Calculations on V4Co (Fmmm) (at 12 GPa) with r2SCAN meta-GGA yield a length of lattice vector a of 2.984 Å, a b-axis length of 4.020 Å, a unit-cell parameter c of 19.83 Å, a mass density of 7.336 g cm⁻³, a nearest-neighbor distance averaged over all atoms of 2.425 Å and a Co-site bond length averaged over the 8 nearest neighbours of 2.438 Å.
With HSE06 hybrid DFT, we obtain for GaAl3P2Sb2 (Cm) (biaxial ε∥ = +3%, (001) plane) a length of lattice vector a of 14.10 Å, a b-axis length of 4.228 Å, a unit-cell parameter c of 6.984 Å, a mass density of 3.712 g cm⁻³, a nearest-neighbor distance averaged over all atoms of 2.476 Å and a minimum first-shell coordination distance d_min of Sb of 2.602 Å.
Experiment gives Cu2ZnSnSe4 (I-42m) a = 5.688, c = 11.338 Å (diffraction) and a density of 5.67 g/cm³ (stannite, 298 K). With r2SCAN meta-GGA, we obtain for copper zinc tin selenide (Cu2ZnSnSe4) (I-42m) a length of lattice vector a of 5.690 Å, a unit-cell parameter c of 11.42 Å, a mass density of 5.631 g cm⁻³, a nearest-neighbor distance averaged over all atoms of 2.439 Å, a minimum first-shell coordination distance d_min of Se of 2.409 Å and a longest Se bond length in the first coordination shell of 2.586 Å.
Calculations on chromium zirconium niobium nitride (CrZr2NbN4) (I-4m2) (ISPIN = 1) with DFT (PBEsol) yield a length of lattice vector a of 4.422 Å, a unit-cell parameter c of 8.709 Å, a mass density of 7.476 g cm⁻³ and a nearest-neighbor distance averaged over all atoms of 2.149 Å.
Calculations on beryllium tin lead arsenide (Be2SnPbAs4) (I-4) (under 1 GPa) with HSE06 hybrid DFT yield a length of lattice vector a of 5.608 Å, a unit-cell parameter c of 11.30 Å, a mass density of 6.015 g cm⁻³, a nearest-neighbor distance averaged over all atoms of 2.352 Å, a minimum first-shell coordination distance d_min of Be of 2.253 Å and a longest Be bond length in the first coordination shell of 2.264 Å.
Calculations on InB3P3As (Cm) (under 4 GPa) with r2SCAN meta-GGA yield a length of lattice vector a of 12.88 Å, a b-axis length of 3.402 Å, a unit-cell parameter c of 6.058 Å, a mass density of 4.388 g cm⁻³, a nearest-neighbor distance averaged over all atoms of 2.051 Å and a minimum first-shell coordination distance d_min of B of 1.940 Å.
With r2SCAN meta-GGA, we obtain for magnesium gallium telluride (MgGa2Te4) (I422) a length of lattice vector a of 7.943 Å, a unit-cell parameter c of 6.657 Å, a mass density of 5.331 g cm⁻³, a nearest-neighbor distance averaged over all atoms of 2.738 Å, a minimum first-shell coordination distance d_min of Te of 2.636 Å and a longest Te bond length in the first coordination shell of 2.636 Å.
Calculations on CaMgTeSO8 (P3m1) with r2SCAN meta-GGA yield a length of lattice vector a of 5.429 Å, a unit-cell parameter c of 6.542 Å, a mass density of 3.501 g cm⁻³ and a nearest-neighbor distance averaged over all atoms of 1.734 Å.
With HSE06+D3, we obtain for C6H4F4Br2P2 (P-1) (under 4.5 GPa) a length of lattice vector a of 5.559 Å, a b-axis length of 6.062 Å, a unit-cell parameter c of 7.889 Å, a mass density of 2.750 g cm⁻³, a nearest-neighbor distance averaged over all atoms of 1.331 Å and a minimum first-shell coordination distance d_min of C of 1.080 Å.
Calculations on intermetallic La6Co2Ni (P-31m) with r2SCAN meta-GGA yield a length of lattice vector a of 7.033 Å, a unit-cell parameter c of 6.685 Å, a mass density of 5.856 g cm⁻³ and a nearest-neighbor distance averaged over all atoms of 2.764 Å.
With DFT (PBEsol), we obtain for iron copper silicide (FeCuSi) (Cmcm) (under 8 GPa) a length of lattice vector a of 3.884 Å, a b-axis length of 6.731 Å, a unit-cell parameter c of 4.906 Å, a mass density of 7.637 g cm⁻³, a nearest-neighbor distance averaged over all atoms of 2.312 Å and a minimum first-shell coordination distance d_min of Fe of 2.453 Å.
Calculations on hafnium tin oxide (HfSn3O8) (P2) with r2SCAN meta-GGA yield a length of lattice vector a of 4.794 Å, a b-axis length of 5.736 Å, a unit-cell parameter c of 5.230 Å, a mass density of 7.651 g cm⁻³, a nearest-neighbor distance averaged over all atoms of 2.035 Å and a β (conventional cell) of 90.64 deg.
With r2SCAN meta-GGA, we obtain for ZnSbAs (P3m1) (-4.5% biaxial strain in the (0001) plane) a length of lattice vector a of 3.701 Å, a unit-cell parameter c of 5.193 Å, a mass density of 7.063 g cm⁻³, a nearest-neighbor distance averaged over all atoms of 2.665 Å, a minimum first-shell coordination distance d_min of Sb of 2.789 Å and a longest Sb bond length in the first coordination shell of 2.870 Å.
Calculations on sodium lithium molybdenum fluoride (NaLi2MoF6) (R-3) with r2SCAN meta-GGA yield a length of lattice vector a of 5.242 Å, a unit-cell parameter c of 14.93 Å, a mass density of 3.460 g cm⁻³ and a nearest-neighbor distance averaged over all atoms of 1.941 Å.
Experimentally, ThCr2Ge2 (ThCr2Si2 type, I4/mmm) at ambient pressure has a = 4.11, c = 10.83 Å. With DFT (PBEsol), we obtain for thorium chromium germanide (ThCr2Ge2) (I4/mmm) (under 2.5 GPa) a length of lattice vector a of 4.065 Å, a unit-cell parameter c of 10.54 Å, a mass density of 9.174 g cm⁻³, a nearest-neighbor distance averaged over all atoms of 2.591 Å, a minimum first-shell coordination distance d_min of Cr of 2.454 Å and a longest Cr bond length in the first coordination shell of 2.454 Å.
Calculations on calcium hafnium titanium oxide (Ca2HfTiO6) (I4/m) with HSE06 hybrid DFT yield a length of lattice vector a of 5.488 Å, a unit-cell parameter c of 7.953 Å, a mass density of 5.581 g cm⁻³ and a nearest-neighbor distance averaged over all atoms of 2.058 Å.
With DFT (PBEsol), we obtain for iron niobium fluoride (FeNbF6) (Fm-3m) (ISPIN = 1) a length of lattice vector a of 7.820 Å, a mass density of 3.649 g cm⁻³ and a nearest-neighbor distance averaged over all atoms of 1.952 Å.
Calculations on Co2SiGe (Cm) (+1.6% uniaxial strain along [001]) with r2SCAN meta-GGA yield a length of lattice vector a of 11.13 Å, a b-axis length of 3.666 Å, a unit-cell parameter c of 4.908 Å, a mass density of 7.391 g cm⁻³, a nearest-neighbor distance averaged over all atoms of 2.340 Å and a minimum first-shell coordination distance d_min of Si of 2.315 Å.
With HSE06 hybrid DFT, we obtain for Cd5HgS3TeSe2 (Cm) (biaxial ε∥ = -1.6%, (001) plane) a length of lattice vector a of 15.67 Å, a b-axis length of 4.246 Å, a unit-cell parameter c of 10.43 Å, a mass density of 5.676 g cm⁻³, a nearest-neighbor distance averaged over all atoms of 2.588 Å and a minimum first-shell coordination distance d_min of Hg of 2.568 Å.
With r2SCAN meta-GGA, we obtain for Sn5STe4 (R-3m) a length of lattice vector a of 4.430 Å, a unit-cell parameter c of 54.00 Å, a mass density of 6.165 g cm⁻³, a nearest-neighbor distance averaged over all atoms of 3.108 Å, a minimum first-shell coordination distance d_min of S of 2.964 Å and a longest S bond length in the first coordination shell of 2.964 Å.
Calculations on Rb2CaF2I2 (I4/mmm) with DFT (PBEsol) yield a length of lattice vector a of 4.691 Å, a unit-cell parameter c of 18.10 Å, a mass density of 4.192 g cm⁻³ and a nearest-neighbor distance averaged over all atoms of 2.789 Å.
With DFT (PBEsol), we obtain for YHf2Co3 (P4/mmm) a length of lattice vector a of 3.146 Å, a unit-cell parameter c of 9.692 Å, a mass density of 10.78 g cm⁻³ and a nearest-neighbor distance averaged over all atoms of 2.684 Å.
With HSE06+D3, we obtain for Si2H2Cl4 (P2_1/c) (under 3 GPa) a length of lattice vector a of 6.772 Å, a b-axis length of 6.051 Å, a unit-cell parameter c of 7.924 Å, a mass density of 2.126 g cm⁻³, a nearest-neighbor distance averaged over all atoms of 1.749 Å and a minimum first-shell coordination distance d_min of Si of 1.465 Å.
Calculations on strontium tantalum oxide (SrTa2O6) (P4/mmm) (biaxial ε∥ = +2%, (001) plane) with HSE06 hybrid DFT yield a length of lattice vector a of 4.007 Å, a unit-cell parameter c of 7.881 Å, a mass density of 7.157 g cm⁻³, a nearest-neighbor distance averaged over all atoms of 2.058 Å, a minimum first-shell coordination distance d_min of Ta of 1.905 Å and a longest Ta bond length in the first coordination shell of 2.036 Å.
With r2SCAN meta-GGA, we obtain for VTaNbN3 (P3m1) (at 12 GPa) a length of lattice vector a of 3.019 Å, a unit-cell parameter c of 7.401 Å, a mass density of 10.43 g cm⁻³, a nearest-neighbor distance averaged over all atoms of 2.115 Å, a minimum first-shell coordination distance d_min of N of 2.071 Å and a longest N bond length in the first coordination shell of 2.199 Å.
With r2SCAN meta-GGA, we obtain for gold silicide (Au2Si) (Fm-3m) a length of lattice vector a of 5.984 Å, a mass density of 13.08 g cm⁻³ and a nearest-neighbor distance averaged over all atoms of 2.591 Å.
Calculations on BaSrZn2Sn2 (P-3m1) (-2.4% biaxial strain in the (0001) plane) with r2SCAN meta-GGA yield a length of lattice vector a of 4.543 Å, a unit-cell parameter c of 9.773 Å, a mass density of 5.637 g cm⁻³, a nearest-neighbor distance averaged over all atoms of 2.940 Å, a minimum first-shell coordination distance d_min of Zn of 2.623 Å and a longest Zn bond length in the first coordination shell of 2.623 Å.
With DFT (PBEsol), we obtain for intermetallic V5Pt (C2/m) a length of lattice vector a of 9.320 Å, a b-axis length of 3.038 Å, a unit-cell parameter c of 5.887 Å, a mass density of 9.444 g cm⁻³, a nearest-neighbor distance averaged over all atoms of 2.544 Å and a β (conventional cell) of 108.4 deg.
With r2SCAN meta-GGA, we obtain for Ta7Co6 μ phase (biaxial ε∥ = -0.5%, (0001) plane) a length of lattice vector a of 4.910 Å, a unit-cell parameter c of 26.13 Å, a mass density of 14.79 g cm⁻³, a nearest-neighbor distance averaged over all atoms of 2.537 Å, a minimum first-shell coordination distance d_min of Co of 2.399 Å and a longest Co bond length in the first coordination shell of 2.995 Å.
Experimentally, Bi2WO6 (Pca21) has a density of 9.5 g/cm³. Calculations on bismuth tungsten oxide (Bi2WO6) (C2/m) with r2SCAN meta-GGA yield a length of lattice vector a of 16.23 Å, a b-axis length of 3.818 Å, a unit-cell parameter c of 8.254 Å, a mass density of 9.264 g cm⁻³, a nearest-neighbor distance averaged over all atoms of 2.055 Å and a β (conventional cell) of 102.0 deg.
With r2SCAN+D3(BJ), we obtain for C6H18N8O6S2 (P-1) a length of lattice vector a of 6.916 Å, a b-axis length of 7.127 Å, a unit-cell parameter c of 7.817 Å, a mass density of 1.686 g cm⁻³ and a nearest-neighbor distance averaged over all atoms of 1.110 Å.
Calculations on chromium nickel gallium sulfide (Cr4NiGaS8) (F-43m) with DFT (PBEsol) yield a length of lattice vector a of 9.722 Å, a mass density of 4.286 g cm⁻³ and a nearest-neighbor distance averaged over all atoms of 2.261 Å.